Simulation summary

formula & symmetry & functional & remark & result & measured \\
\hline
SnCa3Se4 & Cmmm, no. 65 & HSE06 & - & calculated E_g (direct) 2.41 eV; bandgap calculated with spin–orbit coupling (SOC) 2.37 eV & - \\
NaHfO5As & C2/c, no. 15 & HSE06 & - & calculated E_g (direct) 5.01 eV; bandgap calculated with spin–orbit coupling (SOC) 5.01 eV & - \\
tetragonal strontium magnesium tungstate & - & HSE06 & - & calculated E_g (direct) 4.50 eV & optical gap = 3.6 eV (at room temperature, from the onset of optical absorption) \\
CdPb3I8 & P63mc, no. 186 & HSE06+D3 & - & calculated E_g (direct) 3.26 eV; ρ 6.23 g/cc; E_compound − E_competing phases 10 meV atom⁻¹ & - \\
Pt3SrO6 & Cmmm, no. 65 & r2SCANh & - & calculated E_g (direct) 0.78 eV; ρ 10.47 g/cc; E_compound − E_competing phases 18 meV atom⁻¹ & - \\
ThBe4N4 & P4/nbm, no. 125 & HSE06 & - & calculated E_g (direct) 4.03 eV; bandgap calculated with spin–orbit coupling (SOC) 3.91 eV & - \\
CdN2H6F2 & C2/m, no. 12 & HSE06 & - & calculated E_g (direct) 5.56 eV & - \\
Pr2Te3O12 & P-3m1, no. 164 & HSE06 & 4f levels left out & calculated E_g (direct) 4.12 eV & - \\
Cd5Hg5Te2S8 & P-4, no. 81 & HSE06 & - & calculated E_g (direct) 0.94 eV & - \\
ZrHf2O6 & P21/c, no. 14 & HSE06 & - & calculated E_g (direct) 5.44 eV; ρ 8.65 g/cc; E_compound − E_competing phases 0 meV atom⁻¹ & - \\
HfSeS & P-3m1, no. 164 & HSE06 & - & calculated E_g (direct) 1.85 eV; bandgap calculated with spin–orbit coupling (SOC) 0.88 eV & - \\
Sn2InCuPd2Hf3 & P3m1, no. 156 & HSE06 & - & calculated E_g (direct) 1.10 eV; bandgap calculated with spin–orbit coupling (SOC) 0.29 eV & - \\
LiPrSiO4 & I-4 & HSE06 & 4f levels left out & calculated E_g (direct) 6.58 eV & - \\
Zr15CrO6N18 & R3, no. 146 & r2SCAN & - & calculated E_g (direct) 1.31 eV & - \\
Al3CuO6 & P-1, no. 2 & HSE06 & - & calculated E_g (direct) 2.84 eV & - \\
PaDyO4 & Fd-3m, no. 227 & HSE06 & 4f levels left out & calculated E_g (direct) 4.41 eV & - \\